Computed values

At the LDA level, ordered In₀.₅Ga₀.₅Sb [P3m1] shows a formation energy of -0.09 eV per atom.
At the r2SCAN level, GeHfO₄ [C2/m] shows a formation energy of -2.70 eV per atom.
At the r2SCAN level, Na₆O₈SnW [P2] (remark: doubtful: it includes the strain energy of another functional's geometry) shows a formation energy of -2.04 eV per atom.
According to rSCAN, ordered CuS₀.₆Se₀.₄ [R3m] (remark: doubtful: it includes the strain energy of another functional's geometry) has a formation energy of -0.23 eV per atom.
At the r2SCAN+rVV10 level, ordered Sn₀.₁₂₅Si₀.₃₇₅Ge₀.₅ [P3m1] (remark: doubtful: it includes the strain energy of another functional's geometry) shows a formation energy of 0.08 eV per atom.
At the r2SCAN level, beta-Si3N4 [P63/m] shows a formation energy of -1.33 eV per atom. Experimentally, it has a formation enthalpy of -828 kJ/mol, or -1.226 eV/atom (powder, 298.15 K, fluorine combustion calorimetry).
At the LAK level, wurtzite CSi (initial structure: wurtzite) (remark: doubtful: it includes the strain energy of another functional's geometry) shows a formation energy of -0.30 eV per atom. Experimentally, CSi (cubic, beta, F-43m) has a formation enthalpy of -65.3 kJ/mol, or -0.338 eV/atom (298.15 K).
According to MACE-MPA-0 (machine-learned potential), C₇Si₄Sn₅ [P3m1] has a formation energy of 0.80 eV per atom.
At the PET-OMat-S (machine-learned potential) level, GePtSeTe [P4/mmm] shows a formation energy of -0.14 eV per atom.
According to PBE, GeHfO₈Si₂ [Cm] has a formation energy of -2.41 eV per atom.
According to rev-vdW-DF2, Mo₂Se₁₀Ta₂Ti [P3m1] has a formation energy of -0.72 eV per atom.
According to PET-OMAD-S (machine-learned potential), MoN₂Si [P4/mmm] has a formation energy of -0.02 eV per atom.